Computed values

Task: estimate the DFT (LDA) result for a nanosheet of Sn₃S₂Se₄ (C2/m, monoclinic) (1 layer thick).
Answer: VBM depth below vacuum 6.3 eV

Q: What does DFT-PBE give for the cinnabar CdTe (10-10) surface (5.2 Å thin film)?
A: The VBM depth below vacuum is 5.3 eV.
Experimentally, CdTe (F-43m) has an ionisation energy of 5.8 eV.

Task: estimate the HSE06@PBE result for a (110)-oriented film of CdS (thickness: approx. 10 Å).
Answer: VBM depth below vacuum 6.6 eV

Task: estimate the HSE06+D3(BJ) result for the (11-20) surface of CdHgSSe (P3m1) (8.6 Å film).
Answer: VBM depth below vacuum 6.4 eV

Task: estimate the DFT-PBE result for the (100) surface of HfO2 (Pca21) (7.8 Å film).
Answer: VBM depth below vacuum 7.0 eV

Task: estimate the PBE+D3(BJ) result for the Zn₃S₂Se (11-20) surface (P3m1, trigonal) (7.7 Å thin film).
Answer: VBM depth below vacuum 5.9 eV

Task: estimate the DFT (LDA) result for the (110) surface of zinc-blende BP (F-43m) (9.5 Å film).
Answer: VBM depth below vacuum 5.7 eV

Q: What does PBE+D3(BJ) give for the rhombohedral Bi (0001) surface (R-3m, rhombohedral) (3.9 Å thin film)?
A: The VBM depth below vacuum is 4.6 eV.

Task: estimate the DFT-PBEsol result for the MgSnO₃ (001) surface (C2/m, monoclinic) (18.1 Å thin film).
Answer: VBM depth below vacuum 7.1 eV

Q: What does vdW-DF2 give for a sheet of r-BN (R3m) (3 layers) (remark: doubtful)?
A: The VBM depth below vacuum is 5.9 eV.

Task: estimate the PBE0@PBE result for a nanosheet of Sb₂Se₃ (Pnma, orthorhombic) (2-layer slab).
Answer: VBM depth below vacuum 5.6 eV
Measurements on Sb2Se3 (orthorhombic, Pbnm setting, Pnma) find an ionisation energy of 5.13 eV ((100) face, XPS valence band edge and secondary electron cut-off).

Q: What does DFT-PBE give for a (100)-oriented film of ZrTiO₄ (approximately 10 Å thick, with S on the outermost O sites)?
A: The VBM depth below vacuum is 7.3 eV.

Q: What does DFT-r2SCAN give for the Al₂NP (11-20) surface (R3m, rhombohedral) (5.2 Å thin film)?
A: The VBM depth below vacuum is 5.4 eV.

Task: estimate the DFT-PBEsol result for the GaAl₂As₃ (100) surface (I-4m2, tetragonal) (4.0 Å thin film).
Answer: VBM depth below vacuum 5.5 eV

Task: estimate the DFT-PBEsol result for the CdZnSe₂ (11-20) surface (R3m, rhombohedral) (6.2 Å thin film).
Answer: VBM depth below vacuum 5.7 eV

Q: What does DFT (LDA) give for a sheet of SnPtSe4 (P2/m) (1 layer)?
A: The VBM depth below vacuum is 5.6 eV.

Q: What does PBE0@PBE give for the Ge₃SSeTe (11-20) surface (P3m1, trigonal) (5.9 Å thin film)?
A: The VBM depth below vacuum is 5.3 eV.

Task: estimate the DFT (LDA) result for the LaNdO₃ (11-20) surface (P3m1, trigonal) (3.8 Å thin film).
Answer: VBM depth below vacuum 2.6 eV

Q: What does DFT (LDA) give for the Cd₂ZnSSe₂ (100) surface (I-4m2, tetragonal) (8.4 Å thin film)?
A: The VBM depth below vacuum is 5.8 eV.

Task: estimate the DFT-PBE result for the monoclinic InGaO₃ (100) surface (12.7 Å thin film).
Answer: VBM depth below vacuum 6.6 eV

Task: estimate the HSE06@PBE result for the 2H-SiC (10-10) surface (P6₃mc, hexagonal) (H-terminated 13.3 Å slab).
Answer: VBM depth below vacuum 5.5 eV

Task: estimate the DFT-r2SCAN result for the PbCdSSe (10-10) surface (P6₃mc, hexagonal) (7.1 Å thin film).
Answer: VBM depth below vacuum 5.5 eV

Q: What does PW91 give for the alpha-RbC₂N₃ (100) surface (8.6 Å thin film)?
A: The VBM depth below vacuum is 6.3 eV.

Q: What does DFT-PBE give for S substituting for Te (next to 1 Bi and 2 Sb) in a sheet of BiSbTe3 (1 in 12) (remark: doubtful)?
A: The VBM depth below vacuum is 5.4 eV.

Task: estimate the DFT-PBEsol result for the Al₄PAsSb₂ (010) surface (Cm, monoclinic) (8.3 Å thin film).
Answer: VBM depth below vacuum 5.1 eV

Q: What does rev-vdW-DF2 give for a nanosheet of Sn₂Pt₂Se₇S (remark: doubtful)?
A: The VBM depth below vacuum is 5.8 eV.

Q: What does DFT-r2SCAN give for the CdZnO₂ (010) surface (Cm, monoclinic) (6.8 Å thin film)?
A: The VBM depth below vacuum is 6.0 eV.

Q: What does LAK give for a nanosheet of BiSbSeTe₂ (R3m, rhombohedral) (1 layer thick) (remark: doubtful)?
A: The VBM depth below vacuum is 5.2 eV.

Task: estimate the DFT (LDA) result for the trirutile MgTa₂O₆ (100) surface (7.1 Å thin film).
Answer: VBM depth below vacuum 8.3 eV

Task: estimate the MS2 result for the rock salt SnSe (001) surface (Fm-3m, cubic) (14.9 Å thin film).
Answer: VBM depth below vacuum 4.0 eV
As measured, SnSe (orthorhombic (GeS-type, Pnma)) has an ionisation energy of 4.92 eV ((100) face, XPS secondary cut-off).

Task: estimate the DFT-r2SCAN result for the zinc blende SnC (110) surface (F-43m, cubic) (H-terminated 8.9 Å slab).
Answer: VBM depth below vacuum 4.7 eV

Task: estimate the DFT (LDA) result for a nanosheet of Ga₂TeSe (remark: doubtful).
Answer: VBM depth below vacuum 5.4 eV